First-principles data

rhombohedral In2GaAlO6 (R3, rhombohedral) by PBE => hole effective mass (harmonic mean over directions) 1.660 m0, Voigt–Reuss–Hill shear modulus 78.73 GPa, Hill-averaged Young's modulus 203.3 GPa, stiffness matrix element C11 320.2 GPa, stiffness matrix element C12 142.9 GPa
cubic Sr2ZrTiO6 (Fm-3m, cubic) by GW (G0W0@PBE) => calculated minimum direct energy gap 3.876 eV
perovskite RbMnF3 (Pm-3m) by r²SCAN (remark: not the ground state) => mean atomic volume 15 Å^3/atom
rock-salt KF by PBEsol => B0 34 GPa; vs lab value: bulk modulus = 30.5 GPa (rocksalt, 293 K)
V8CN (P4/mmm), at 9 GPa by PBE => lattice parameter along the a axis 3.902 Å, c 7.790 Å, ρ 6.071 g/cc, mean NN distance 2.106 Å, smallest first-neighbour distance of carbon 1.951 Å, first-shell C bond distance (max.) 1.963 Å
monoclinic CuAlCl4 (P2/m, monoclinic), uniaxial [100] strain of -1.2% by PBE+D3(BJ) => calculated energy gap 1.7 eV; vs lab value: unstrained CuAlCl4 (P-42c): optical gap = 4.39 eV (powder, diffuse reflectance)
trigonal HfVTiO6 (P3m1, trigonal) by PBEsol (remark: doubtful: it includes the strain energy of another functional's geometry) => enthalpy of formation -2.9 eV per atom
trigonal MgZnPI (P3m1, trigonal), under 2 GPa pressure by PBEsol => mean atomic volume 26 Å^3/atom